- In5As4Sb (100) surface in Imm2, 8.7 Å thick film: optB86b-vdW theoretical smallest direct gap 0.746 eV
- MgCu2SiSe3Te in Cm, (010) surface, 16.3 Å film: HSE06 hybrid DFT theoretical smallest direct gap 2.369 eV
- Pb4SnTe5 (110) surface in I4/mmm, 9.6 Å thick film: HSEsol theoretical smallest direct gap 1.060 eV; vs observed: Pb0.8Sn0.2Te (alloy, Fm-3m): band gap = 0.21 eV (300 K, p-type, near-surface region, from extrapolation of capacitance curve, electrolyte capacitance-voltage)
- WMoS2Se2 in P2/m: HSE06+D3 theoretical smallest direct gap 1.897 eV; vs observed: WMoS2Se2 (alloy, P63/mmc): optical gap = 1.74 eV (nanostructure, UV-Vis absorbance)
- Mg2CdZn2S5 in I-4m2, (100) surface, 5.9 Å film: HSE06 hybrid DFT theoretical smallest direct gap 3.379 eV
- RaSb2O6 (10-11) surface in P-31m, 11.0 Å thick film: HSE06 hybrid DFT theoretical smallest direct gap 4.184 eV
- Tl3SeF (010) surface in P2_1/m, 8.5 Å thick film: BEEF-vdW theoretical smallest direct gap 1.747 eV
- SrCaZnAs2 (010) surface in Cmc2_1, 8.2 Å thick film: HSE06 hybrid DFT theoretical smallest direct gap 0.964 eV
- scheelite-type calcium molybdate: DFT (PBEsol) theoretical smallest direct gap 3.376 eV; vs observed: band gap = 3.79 eV (tetragonal scheelite, powder, UV-vis diffuse reflectance)
- RaCa2Sb2 in P-3m1: HSE06 hybrid DFT theoretical smallest direct gap 2.155 eV, hole effective mass (harmonic mean over directions) 0.478 m_e
- Hf4TiSSe9 in Cm, freestanding sheet, 1-layer: DFT-LDA (remark: doubtful: the gap is so narrow that the bands may be crossed or inverted) theoretical smallest direct gap 0.131 eV
- Ag2CdSiS3Se (010) surface in Cm, 11.7 Å thick film: HSE06 hybrid DFT theoretical smallest direct gap 2.319 eV
- ZrTi2SiO8 (010) surface in Cmmm, 9.7 Å thick film: HSE06 hybrid DFT theoretical smallest direct gap 2.777 eV
- ZnMoO4 in P21/c: r2SCAN+SOC theoretical smallest direct gap 4.791 eV; vs observed: ZnMoO4 (P2/c): optical gap = 3.17 eV (at an unstated temperature, by optical absorption, on a powder of microcrystals)
- VNICl3 in P-1: HSE06+D3 theoretical smallest direct gap 2.462 eV
- Cs2Hg3Ge2S8 (001) surface in P-1, 8.5 Å thick film: TM theoretical smallest direct gap 2.226 eV
- BaGeAs2 in I-42d: DFT (PBEsol) (remark: doubtful: the gap is so narrow that the bands may be crossed or inverted) theoretical smallest direct gap 0.566 eV
- Ca2HgBr6 in C2/m, freestanding sheet, 2L: HSE12s+SOC theoretical smallest direct gap 3.323 eV, hole effective mass (harmonic mean over directions) 1.130 m_e
- Ba6PtS5 (010) surface in C2/m, 20.1 Å thick film: DFT (PBEsol) theoretical smallest direct gap 1.764 eV
- CuBiO3 in P2_1/c: DFT (PBEsol) theoretical smallest direct gap 0.687 eV
- HgIn4As4Se in R3m: HISS theoretical smallest direct gap 0.556 eV
- InAlPAs in Pmm2: DFT (PBEsol) theoretical smallest direct gap 1.046 eV
- cesium borohydride (110) surface in F-43m, 12.8 Å thick film: HLE16 theoretical smallest direct gap 6.103 eV
- KAuCl2 (100) surface in C2/m, 16.3 Å thick film: WC theoretical smallest direct gap 3.773 eV